Simulation summary

With MACE-MPA-0 (machine-learned potential), we obtain for hexagonal Al9Ir2Ca (P6/mmm) a shear modulus (Hill average) of 37.99 GPa, a Young's modulus (Hill average) of 100.0 GPa, an elastic constant C11 of 154.4 GPa, an elastic constant C12 of 90.10 GPa, an elastic constant C13 of 63.99 GPa and an elastic constant C33 of 102.4 GPa.
Calculations on cubic RhLaBa2O6 (Fm-3m) with MACE-MPA-0 (machine-learned potential) yield a shear modulus (Hill average) of 39.63 GPa, a Young's modulus (Hill average) of 106.5 GPa, an elastic constant C11 of 207.7 GPa, an elastic constant C12 of 67.22 GPa, an elastic constant C44 of 26.47 GPa and a Poisson's ratio (Hill average) of 0.344.
With SevenNet-0 (machine-learned potential), we obtain for cubic Fe12Nb3Ta (Im-3m) a shear modulus (Hill average) of 30.72 GPa, a Young's modulus (Hill average) of 86.13 GPa, a highest zone-centre vibration of the computed cell of 222.8 cm⁻¹, an energy of mixing from NbFe3 and TaFe3 in the Pm-3m structure of 0.188 meV/atom and a Poisson's ratio (Hill average) of 0.402.
Calculations on Pt2Co5Cu (Cmmm) with EAM (force field) yield a shear modulus (Hill average) of 54.80 GPa, a Young's modulus (Hill average) of 149.9 GPa, a highest zone-centre vibration of the computed cell of 279.4 cm⁻¹, an energy of mixing from PtCu3 and PtCo3 in the I4/mmm structure of -0.505 meV/atom, a Poisson's ratio (Hill average) of 0.368 and a longitudinal speed of sound in a polycrystal of 4.474 km/s.
Calculations on rhombohedral AuCa2O2Cl (R-3m) with SevenNet-0 (machine-learned potential) yield a shear modulus (Hill average) of 22.06 GPa, a Young's modulus (Hill average) of 59.39 GPa, an elastic constant C11 of 96.92 GPa, an elastic constant C12 of 47.77 GPa, an elastic constant C13 of 42.02 GPa and an elastic constant C33 of 124.2 GPa.
With MACE-MPA-0 (machine-learned potential), we obtain for HfAgAu7 (Fmm2) a shear modulus (Hill average) of 22.65 GPa, a Young's modulus (Hill average) of 63.96 GPa, a highest zone-centre vibration of the computed cell of 130.6 cm⁻¹, a Poisson's ratio (Hill average) of 0.412, a longitudinal speed of sound in a polycrystal of 2.996 km/s and a transverse speed of sound in a polycrystal of 1.161 km/s.
With SevenNet-l3i5 (machine-learned potential), we obtain for SrCaSeS3 (Aem2) a shear modulus (Hill average) of 23.02 GPa, a Young's modulus (Hill average) of 58.85 GPa, a highest zone-centre vibration of the computed cell of 402.6 cm⁻¹, an energy of mixing from SrCaSe4 and SrCaS4 in the P4/nbm structure of 12.35 meV/atom, a Poisson's ratio (Hill average) of 0.278 and a longitudinal speed of sound in a polycrystal of 4.587 km/s.
With PBEsol, we obtain for Y2Ge2O7 (P43212) a shear modulus (Hill average) of 57.60 GPa, a Young's modulus (Hill average) of 152.4 GPa, an elastic constant C11 of 253.6 GPa, an elastic constant C12 of 90.90 GPa, an elastic constant C13 of 84.13 GPa and an elastic constant C33 of 268.3 GPa.
With PET-OMAD-S+D3(BJ) (machine-learned potential), we obtain for monoclinic SnHgAg2S3Te (Cm) a shear modulus (Hill average) of 12.45 GPa, a Young's modulus (Hill average) of 33.97 GPa, a Poisson's ratio (Hill average) of 0.364, a longitudinal speed of sound in a polycrystal of 3.009 km/s, a transverse speed of sound in a polycrystal of 1.393 km/s and an elastic Debye temperature of 160.7 K.
Calculations on SrAg2SiTe3Se (P1) with r²SCAN yield a shear modulus (Hill average) of 8.65 GPa, a Young's modulus (Hill average) of 23.51 GPa, a Poisson's ratio (Hill average) of 0.358, a longitudinal speed of sound in a polycrystal of 2.655 km/s, a transverse speed of sound in a polycrystal of 1.248 km/s and an elastic Debye temperature of 135.2 K.
With MACE-MPA-0 (machine-learned potential), we obtain for HfZr5C4 (C2/m) a shear modulus (Hill average) of 101.8 GPa, a Young's modulus (Hill average) of 254.7 GPa, a Poisson's ratio (Hill average) of 0.251, a longitudinal speed of sound in a polycrystal of 6.459 km/s, a transverse speed of sound in a polycrystal of 3.725 km/s and an elastic Debye temperature of 494.4 K.
Calculations on rhombohedral AgPd2Sc4 (R-3m) with PET-OMat-S (machine-learned potential) yield a shear modulus (Hill average) of 23.00 GPa, a Young's modulus (Hill average) of 63.00 GPa, an elastic constant C11 of 111.6 GPa, an elastic constant C12 of 76.79 GPa, an elastic constant C13 of 61.09 GPa and an elastic constant C33 of 106.0 GPa.
Calculations on orthorhombic Ga6CaBaSiGe (Amm2) with PET-OMat-S (machine-learned potential) yield a shear modulus (Hill average) of 15.97 GPa, a Young's modulus (Hill average) of 43.27 GPa, a highest zone-centre vibration of the computed cell of 289.1 cm⁻¹, an energy of mixing from Ba2Ga6SiGe and Ca2Ga6SiGe in the Amm2 structure of 8.001 meV/atom, a Poisson's ratio (Hill average) of 0.355 and a longitudinal speed of sound in a polycrystal of 3.677 km/s.
Calculations on HgZn2Te3 (Imm2) with MACE-MPA-0 (machine-learned potential) yield a shear modulus (Hill average) of 17.27 GPa, a Young's modulus (Hill average) of 45.36 GPa, a Poisson's ratio (Hill average) of 0.313, a longitudinal speed of sound in a polycrystal of 3.209 km/s, a transverse speed of sound in a polycrystal of 1.674 km/s and an elastic Debye temperature of 175.5 K.
Calculations on rhombohedral BiScPbSrO6 (R3) with SevenNet-l3i5+D3(BJ) (machine-learned potential) yield a shear modulus (Hill average) of 26.56 GPa, a Young's modulus (Hill average) of 74.35 GPa, a highest zone-centre vibration of the computed cell of 678.2 cm⁻¹, a Poisson's ratio (Hill average) of 0.400, a longitudinal speed of sound in a polycrystal of 4.593 km/s and a transverse speed of sound in a polycrystal of 1.878 km/s.
Calculations on monoclinic Hg2Cd5Zn3Se2Te8 (Pm) with Stillinger-Weber (force field) yield a shear modulus (Hill average) of 20.46 GPa, a Young's modulus (Hill average) of 53.79 GPa, a highest zone-centre vibration of the computed cell of 278.2 cm⁻¹, an energy of mixing from Cd4HgSeTe4 and Zn4HgSeTe4 in the R3m structure of 11.62 meV/atom, a Poisson's ratio (Hill average) of 0.314 and a longitudinal speed of sound in a polycrystal of 3.464 km/s.
Calculations on monoclinic Mo2BiYN6 (C2/c) with PET-MAD-S 1.6 (machine-learned potential) yield a shear modulus (Hill average) of 36.06 GPa, a Young's modulus (Hill average) of 92.08 GPa, a highest zone-centre vibration of the computed cell of 1008 cm⁻¹, an energy of mixing from YMoN3 and BiMoN3 in the C2/c structure of -11.85 meV/atom, a Poisson's ratio (Hill average) of 0.277 and a longitudinal speed of sound in a polycrystal of 4.357 km/s.
With MACE-MPA-0+D3(BJ) (machine-learned potential), we obtain for InGa2TeSe2 (Cm) a shear modulus (Hill average) of 17.33 GPa, a Young's modulus (Hill average) of 43.49 GPa and a Poisson's ratio (Hill average) of 0.255.
Calculations on V2RhGa (I4/mmm) with PET-OMat-S (machine-learned potential) yield a shear modulus (Hill average) of 75.09 GPa, a Young's modulus (Hill average) of 197.6 GPa, an elastic constant C11 of 277.2 GPa, an elastic constant C12 of 117.1 GPa, an elastic constant C13 of 144.1 GPa and an elastic constant C33 of 246.3 GPa.
With MACE-MPA-0 (machine-learned potential), we obtain for trigonal CuNi2Co7 (P3m1) a shear modulus (Hill average) of 87.36 GPa, a Young's modulus (Hill average) of 227.6 GPa, an elastic constant C11 of 328.2 GPa, an elastic constant C12 of 151.5 GPa, an elastic constant C13 of 102.7 GPa and an elastic constant C33 of 360.9 GPa.
Calculations on monoclinic PtNiTe10 (C2/m) with SevenNet-l3i5 (machine-learned potential) yield a shear modulus (Hill average) of 9.36 GPa, a Young's modulus (Hill average) of 23.30 GPa, a highest zone-centre vibration of the computed cell of 208.2 cm⁻¹, an energy of mixing from PtTe5 and NiTe5 in the P2/m structure of 3.022 meV/atom, a Poisson's ratio (Hill average) of 0.245 and a longitudinal speed of sound in a polycrystal of 1.972 km/s.
With PET-OMat-S (machine-learned potential), we obtain for tetragonal WNi2Fe (P4/mmm) a shear modulus (Hill average) of 115.3 GPa, a Young's modulus (Hill average) of 297.0 GPa, an elastic constant C11 of 331.7 GPa, an elastic constant C12 of 187.6 GPa, an elastic constant C13 of 176.0 GPa and an elastic constant C33 of 354.4 GPa.
Calculations on tetragonal GaAl3Mg4Ba4 (I4mm) with PET-OMAD-S (machine-learned potential) yield a shear modulus (Hill average) of 11.99 GPa, a Young's modulus (Hill average) of 30.81 GPa, a highest zone-centre vibration of the computed cell of 232.4 cm⁻¹, an energy of mixing from BaMgGa and BaMgAl in the P4/nmm structure of 1.54 meV/atom, a Poisson's ratio (Hill average) of 0.285 and a longitudinal speed of sound in a polycrystal of 3.334 km/s.
With MACE-MPA-0 (machine-learned potential), we obtain for YTiIr2Al (I-4m2) a shear modulus (Hill average) of 33.98 GPa, a Young's modulus (Hill average) of 94.15 GPa, an elastic constant C11 of 165.7 GPa, an elastic constant C12 of 110.5 GPa, an elastic constant C13 of 123.4 GPa and an elastic constant C33 of 199.5 GPa.
With BEEF-vdW, we obtain for triclinic Si4SeS (P-1) a shear modulus (Hill average) of 19.13 GPa, a Young's modulus (Hill average) of 46.47 GPa, a highest zone-centre vibration of the computed cell of 533.2 cm⁻¹, an energy of mixing from Si2Se and Si2S in the Cmcm structure of -2.304 meV/atom and a Poisson's ratio (Hill average) of 0.215.
Calculations on rock-salt baria with LDA yield a shear modulus (Hill average) of 39.63 GPa, a Young's modulus (Hill average) of 103.1 GPa, an elastic constant C11 of 153.5 GPa, an elastic constant C12 of 52.56 GPa, an elastic constant C44 of 33.68 GPa and a Poisson's ratio (Hill average) of 0.301. Measurements on it find a shear modulus of 35.55 GPa (rock salt, single crystal, 298 K, Hill average from single-crystal constants, ultrasonic pulse), a C11 of 126.1 GPa (experimental value quoted from Madelung's handbook), a C12 of 48.1 GPa (single crystal, 293 K, ultrasonic), a C44 of 35.5 GPa (single crystal, 293 K, ultrasonic) and a Poisson's ratio of 0.297 (isotropic average of measured elastic constants).
With PET-OMat-S (machine-learned potential), we obtain for hexagonal RhMg2 (P-62m) a shear modulus (Hill average) of 31.31 GPa, a Young's modulus (Hill average) of 82.95 GPa, an elastic constant C11 of 135.9 GPa, an elastic constant C12 of 63.10 GPa, an elastic constant C13 of 56.11 GPa and an elastic constant C33 of 98.79 GPa.
Calculations on monoclinic Al2Cu3Au2 (C2/m) with PET-OMAD-S (machine-learned potential) yield a shear modulus (Hill average) of 42.46 GPa, a Young's modulus (Hill average) of 115.4 GPa, a Poisson's ratio (Hill average) of 0.359, a longitudinal speed of sound in a polycrystal of 4.207 km/s, a transverse speed of sound in a polycrystal of 1.973 km/s and an elastic Debye temperature of 275.1 K.
With PET-OMat-S (machine-learned potential), we obtain for trigonal BiZnSrH (P3m1) a shear modulus (Hill average) of 23.56 GPa, a Young's modulus (Hill average) of 58.71 GPa, an elastic constant C11 of 84.98 GPa, an elastic constant C12 of 29.50 GPa, an elastic constant C13 of 19.69 GPa and an elastic constant C33 of 52.07 GPa.
Calculations on V3Mo4 (I4/mmm) with MACE-MPA-0 (machine-learned potential) yield a shear modulus (Hill average) of 77.82 GPa, a Young's modulus (Hill average) of 213.6 GPa, an elastic constant C11 of 467.7 GPa, an elastic constant C12 of 179.1 GPa, an elastic constant C13 of 184.9 GPa and an elastic constant C33 of 476.7 GPa.
Calculations on AgAl7 (R-3m) with EAM (force field) yield a shear modulus (Hill average) of 27.18 GPa, a Young's modulus (Hill average) of 73.59 GPa, an elastic constant C11 of 123.1 GPa, an elastic constant C12 of 66.78 GPa, an elastic constant C13 of 63.02 GPa and an elastic constant C33 of 123.6 GPa.
Calculations on Co11Cu3 (P-6m2) with MACE-MPA-0 (machine-learned potential) yield a shear modulus (Hill average) of 76.74 GPa, a Young's modulus (Hill average) of 201.3 GPa, an elastic constant C11 of 301.2 GPa, an elastic constant C12 of 153.2 GPa, an elastic constant C13 of 91.22 GPa and an elastic constant C33 of 333.2 GPa.